Calculated properties

When Na₂CaOF₂ [P4/mmm, No. 123] ([001] axis strained uniaxially by +0.5%) is calculated with PBE, the cell parameter a is 4.703 angstrom, the lattice constant c is 4.618 angstrom, the D_calc is 2.277 g cm⁻³, the average distance from each atom to its closest neighbor is 2.309 angstrom, the shortest Ca–neighbor distance in the first coordination shell is 2.309 angstrom and the longest Ca bond length in the first coordination shell is 2.352 angstrom. When TiGeSi [F222, No. 22] is calculated with MACE-MPA-0 (machine-learned potential), the mean atomic volume is 15 Å³/atom. We ran PET-OMat-S (machine-learned potential) on B11 TiCu ([110] axis strained uniaxially by -1.5%) and found that its mean atomic volume is 14 Å³/atom. Experimentally, unstrained TiCu (P4/nmm) has a volume of 14.22 Å³/atom (diffraction). When Y₃ScHg₄ [Im3̄m, No. 229] is calculated with PBE, the D_calc is 9.261 g cm⁻³, the average distance from each atom to its closest neighbor is 3.189 angstrom, the cell parameter a is 7.365 angstrom and the avg. NN distance at the Hg site (8 neighbors) is 3.189 angstrom. When As₂Sb₂SeSTe₄ [Imm2, No. 44] is calculated with PBE (remark: doubtful), the density of states N(E) averaged over approximately E_F ± 0.2 eV is 0.635 states/eV per atom. We ran PET-OMat-S (machine-learned potential) on MnFe₄Pt₂Ni₃ [P4mm, No. 99] (remark: without LO-TO splitting) and found that its highest phonon wavenumber at q = 0 (without LO–TO splitting) is 266 cm⁻¹. When potassium hexachlorostannate(IV) (K₂SnCl₆) [Fm3̄m, No. 225] is calculated with GW (G0W0 from PBE), the calculated E_gap is 4.7 eV. We ran PBEsol on HfTi₃CN₃ [Amm2, No. 38] and found that its mean atomic volume is 10 Å³/atom. When lead monoxide (PbO) [Pmn2₁, No. 31] (+0.8% equibiaxial strain in (010)) is calculated with rev-vdW-DF2, the mean atomic volume is 19 Å³/atom. Experiment gives unstrained PbO (P4/nmm) a volume of 19.83 Å³/atom (295 K, diffraction). When PbCaVO4 [I4mm] is calculated with LDA, the net magnetic moment μ is 0.1 μB/atom. We ran PBEsol on CaCu5-type YCo₅ and found that its mean atomic volume is 13 Å³/atom. In experiments on it, the volume is 14.06 Å³/atom (diffraction). When TaW₂MoP₄ [Cm, No. 8] (+0.8% equibiaxial strain in (001)) is calculated with PBEsol, the density of states N(E) averaged over approximately E_F ± 0.2 eV is 0.445 states/eV per atom, the E(ε) − E(0) is 2.834 meV atom⁻¹ and the avg. in-plane stress (+ = tension) is 3.942 GPa. When iron (Fe) [I4/mmm, No. 139] (+2% equibiaxial strain in (001)) is calculated with MACE-MPA-0 (machine-learned potential) (remark: doubtful), the E(ε) − E(0) is 1.786 meV atom⁻¹ and the avg. in-plane stress (+ = tension) is 1.060 GPa. When InGa₃Al₂N₆ [P3m1, No. 156] is calculated with PET-MAD-S 1.6 (machine-learned potential), the E_f is -0.8 eV/atom. When ordered AlSe₀.₅S₀.₅ [Cm, No. 8] is calculated with LDA, the directional harmonic mean hole mass ⟨1/m_h*⟩⁻¹ is 0.472 mₑ. We ran MS2 on CdSnP2 [P-4m2] (at 2 GPa) and found that its mean atomic volume is 25 Å³/atom. When ZrTi₂SiO₈ [P1̄, No. 2] is calculated with r²SCAN+rVV10 (remark: doubtful: it includes the strain energy of another functional's geometry), the E_f is -3.3 eV/atom. We ran PBEsol on Ga₅AlN₆ [P3m1, No. 156] and found that its directional harmonic mean hole mass ⟨1/m_h*⟩⁻¹ is 0.525 mₑ. We ran LDA on rock salt titanium monocarbide [Fm3̄m, No. 225] and found that its density of states N(E) averaged over approximately E_F ± 0.2 eV is 0.149 states/eV per atom, its isotropic shear modulus μ (Hill approximation) is 198.2 GPa, its polycrystalline Young's modulus (Hill) is 482.8 GPa, its elastic modulus C11 is 596.5 GPa, its elastic modulus C12 is 129.9 GPa and its elastic modulus C44 is 177.7 GPa. As measured, it has a shear modulus of 184 GPa, a Young's modulus of 470 GPa (fcc), a C11 of 500 GPa (NaCl structure), a C12 of 113 GPa (cubic, single crystal, 298 K) and a C44 of 177 GPa (single crystal). When ordered Al₁.₅Ga₀.₅O₃ [Cm, No. 8] is calculated with LDA, the m_e* is 0.36 mₑ. We ran PBEsol on CuNiSe2 [P3m1] (+1% biaxial strain in the (0001) plane) and found that its density of states N(E) averaged over approximately E_F ± 0.4 eV is 0.550 states/eV per atom, its E(ε) − E(0) is 1.678 meV atom⁻¹ and its avg. in-plane stress (+ = tension) is 1.654 GPa. When V₂AlO₄ [Imma, No. 74] is calculated with LAK, the net magnetic moment μ is 0.7 μB/atom. We ran PBE on YbReMnSb₂ [P3m1, No. 156] (pressurized to 4 GPa) (remark: 4f moments left out) and found that its net magnetic moment μ is 0.5 μB/atom. When In4PAs3 [Pc] is calculated with r2SCAN (remark: doubtful: it includes the strain energy of another functional's geometry), the energy relative to the Pmm2 ordering is 0.040 meV atom⁻¹.